{"compound": "monoclinic HfTi₃O₈", "space_group": "P2/c", "method": "r²SCAN+U", "cell volume per atom [Å3/atom]": 10.8}
{"compound": "triclinic Bi₂S₆O₂₁", "space_group": "P-1", "method": "r²SCAN+rVV10", "cell volume per atom [Å3/atom]": 13.0}
{"compound": "monoclinic Cr₂O(PO₄)", "space_group": "C2/c", "method": "HSE", "cell volume per atom [Å3/atom]": 11.2}
{"compound": "calcite-type iron borate", "method": "r²SCAN+U", "cell volume per atom [Å3/atom]": 9.0, "measured": "volume 8.95 Å³/atom (diffraction)"}
{"compound": "tetragonal Ba₄Sr₃Mg", "space_group": "P4/mmm", "method": "r²SCAN", "cell volume per atom [Å3/atom]": 57.3}
{"compound": "orthorhombic Dy₂Ni₂Al", "space_group": "Immm", "method": "r²SCAN", "cell volume per atom [Å3/atom]": 18.4}
{"compound": "triclinic Ag₅Se₃", "space_group": "P-1", "method": "r²SCAN", "cell volume per atom [Å3/atom]": 21.6}
{"compound": "Sn2Te5", "space_group": "C2/m", "method": "rev-vdW-DF2", "cell volume per atom [Å3/atom]": 34.6}
{"compound": "Fe6CoGe", "space_group": "R-3m", "method": "r²SCAN", "cell volume per atom [Å3/atom]": 11.8}
{"compound": "G-phase Sc₆Co₁₆Si₇", "method": "r²SCAN", "cell volume per atom [Å3/atom]": 12.6}
{"compound": "monoclinic Sr₅Mn₂N₆", "space_group": "C2/c", "method": "r²SCAN", "cell volume per atom [Å3/atom]": 17.0}
{"compound": "Nowotny–Juza LiMgAs", "method": "r²SCAN", "cell volume per atom [Å3/atom]": 19.5}
{"compound": "monoclinic Cu₂VO₅", "space_group": "P2₁/c", "method": "r²SCAN+U+rVV10", "cell volume per atom [Å3/atom]": 12.5}
{"compound": "orthorhombic BaO₃", "space_group": "Aea2", "method": "r²SCAN", "cell volume per atom [Å3/atom]": 16.8}
{"compound": "monoclinic silver thiophosphate", "space_group": "Cm", "system": "spin-paired calculation", "method": "HSE", "cell volume per atom [Å3/atom]": 22.0, "measured": "Ag3PS4 (Pmn21): volume 21.32 Å³/atom (diffraction)"}
{"compound": "rhombohedral Cr₇Re₆", "space_group": "R-3m", "method": "GGA-PBEsol", "cell volume per atom [Å3/atom]": 12.7}
{"compound": "hexagonal Sc₃Ir₂In₃", "space_group": "P-62m", "method": "r²SCAN", "cell volume per atom [Å3/atom]": 19.8}
{"compound": "monoclinic Cs₄AsH", "space_group": "C2/c", "method": "HSE", "cell volume per atom [Å3/atom]": 46.8}
{"compound": "monoclinic CaY₂BeO₅", "space_group": "P2₁/c", "method": "r²SCAN", "cell volume per atom [Å3/atom]": 11.3}
{"compound": "monoclinic Cd₂Si₂AsP₃", "space_group": "C2", "method": "r²SCAN", "cell volume per atom [Å3/atom]": 21.9}
{"compound": "Fe5Si2B", "space_group": "I4/mcm", "method": "r²SCAN", "cell volume per atom [Å3/atom]": 10.5}
{"compound": "tetragonal LiCuO", "space_group": "I4/mmm", "method": "r²SCAN", "cell volume per atom [Å3/atom]": 11.2, "measured": "volume 11.50 Å³/atom (diffraction)"}
{"compound": "cubic PrOs₂", "space_group": "Fd-3m", "method": "r²SCAN", "cell volume per atom [Å3/atom]": 19.0, "measured": "volume 18.75 Å³/atom (diffraction)"}
{"compound": "hexagonal La₂IrGe₃", "space_group": "P6/mmm", "method": "r²SCAN", "cell volume per atom [Å3/atom]": 23.0}
{"compound": "cubic Li₆O(AsO₄)Cl", "space_group": "F-43m", "method": "r²SCAN", "cell volume per atom [Å3/atom]": 11.3}
{"compound": "monoclinic Ag₂ZrTeO₆", "space_group": "C2/m", "method": "r²SCAN+rVV10", "cell volume per atom [Å3/atom]": 12.2}
{"compound": "monoclinic Th₂SnC₂", "space_group": "C2/c", "method": "r²SCAN", "cell volume per atom [Å3/atom]": 22.1}
{"compound": "cubic MnPd₇", "space_group": "Fm-3m", "method": "r²SCAN", "cell volume per atom [Å3/atom]": 14.9}
{"compound": "orthorhombic SrLaAu₃", "space_group": "Cmcm", "method": "r²SCAN", "cell volume per atom [Å3/atom]": 26.9}
{"compound": "Sr6YAl(BO3)6", "space_group": "R-3", "method": "r²SCAN", "cell volume per atom [Å3/atom]": 12.1}
{"compound": "tetragonal Ir₂HfIn", "space_group": "I4/mmm", "method": "r²SCAN", "cell volume per atom [Å3/atom]": 16.8}
{"compound": "trigonal Mg₃BiSb", "space_group": "P3m1", "method": "r²SCAN", "cell volume per atom [Å3/atom]": 27.0}